| Formula | Space group | Case | experiment | Method | Remark | Result |
|---|---|---|---|---|---|---|
| BaPbO₂ | P3₁21, No. 152 | - | - | r2SCAN | - | enthalpy of formation -1.98 eV atom⁻¹ |
| CaSnSe₂ | Imma, No. 74 | - | - | the study of doping limits (r2SCAN+rVV10, against HSE06's band edges) | - | p-type dopability limit above the valence band edge -0.95 eV; E_CBM − E_pin for n-type doping 0.56 eV |
| Rh₂Ir₇HgSn₈Bi₂ | R3̄m, No. 166 | - | - | r2SCAN | - | crystallographic density Dx 12.45 g/cm³; cohesion energy 4.82 eV atom⁻¹; D(EF) 0.389 per eV per atom |
| K₆Li₃Al₃Sb₂As₄ | C222, No. 21 | vacant As site | - | a hydrogen-like model (on r2SCAN+rVV10's band mass) | a hydrogen-like estimate | EC − ED (HSE06) 0.02 eV |
| (101̄0) Hf₃Si₂N₂ surface | P6₃/mmc, No. 194 | - | - | r2SCAN | - | adsorption energy of intact H₂O (r²SCAN) -0.97 eV |
| (110) NaBaSnTaO₆ surface | P4₂/mmc, No. 131 | - | - | r2SCAN | may be polar | surface energy per unit area 1.24 J/m2 |
| RbCu₂TaS₄ | C2/m, No. 12 | - | - | r2SCAN | - | bulk elastic modulus 37 GPa |
| Pd2CuAs6 | Pca21 | - | - | r2SCAN | - | enthalpy of formation -0.19 eV atom⁻¹ |
| ordered In₀.₅Ga₀.₅Sb | I4̄2d, No. 122 | - | In0.5Ga0.5Sb (alloy, F-43m): band gap = 0.43 eV | HSE06+D3 | - | theoretical Eg 0.83 eV |
| C49 zirconium disilicide | - | - | volume = 16.71 Å³/atom (diffraction) | r2SCAN | - | average volume per atom 16.8 Å3/atom |
| CaAu₅ | P6/mmm, No. 191 | - | - | r2SCAN | - | average volume per atom 20.6 Å3/atom |
| Ga₄Al₂O₉ | C2/m, No. 12 | - | - | HSE06 | - | theoretical Eg 4.73 eV |